Q: What does HSE give for ScPu2Cl6 (C2/m)?
A: The calculated minimum direct energy gap is 0.44 eV.

Q: What does HSE give for Rb2CrSe2 (rubidium chromium selenide) (#72)?
A: The calculated minimum direct energy gap is 2.19 eV.

Q: What does HSE give for Ga2SbP (I-42d)?
A: The calculated minimum direct energy gap is 1.61 eV, the calculated SOC-corrected band gap is 1.48 eV and the calculated direct gap E_g,dir with spin-orbit coupling included is 1.50 eV.

Task: estimate the HSE result for C10H14CuN2O6Se (#2).
Answer: calculated minimum direct energy gap 3.46 eV

Q: What does r2SCAN+rVV10 give for CdTe (cadmium telluride) (#176)?
A: The calculated minimum direct energy gap is 1.34 eV and the calculated SOC-corrected band gap is 1.15 eV.
Measurements on CdTe (F-43m) find a band gap of 1.44 eV (298 K). Measurements on CdTe (β, F-43m) find a band gap of 1.44 eV (300 K).

Task: estimate the HSE result for Rb2Cd3Cl8 (C2/m).
Answer: calculated minimum direct energy gap 5.13 eV and calculated SOC-corrected band gap 5.04 eV

Task: estimate the GW (G0W0 from r2SCAN) result for Na2BO2(OH) (#62).
Answer: calculated minimum direct energy gap 7.63 eV, quasiparticle weight at the valence band maximum 0.81 and Z factor at the conduction band edge 0.88

Q: What does HSE give for NaAgZrCl6 (P-31c)?
A: The calculated minimum direct energy gap is 3.92 eV and the calculated SOC-corrected band gap is 3.81 eV.

Q: What does GW (G0W0 from r2SCAN) give for Zn2SnO4 (P4122)?
A: The calculated minimum direct energy gap is 3.70 eV, the quasiparticle weight at the valence band maximum is 0.77, the Z factor at the conduction band edge is 0.84, the calculated SOC-corrected band gap is 3.70 eV and the calculated direct gap E_g,dir with spin-orbit coupling included is 3.70 eV.

Task: estimate the HSE result for BaNi(SeO4)2 (#148).
Answer: calculated minimum direct energy gap 5.44 eV

Q: What does HSE give for C17H14N2O2 (#2)?
A: The calculated minimum direct energy gap is 3.49 eV and the calculated SOC-corrected band gap is 3.46 eV.

Task: estimate the r²SCAN result for Cu2GeS3 (#43).
Answer: calculated minimum direct energy gap 0.25 eV
In the lab, Cu2GeS3 (Cc) shows a band gap of 1.59 eV (exciton photoluminescence).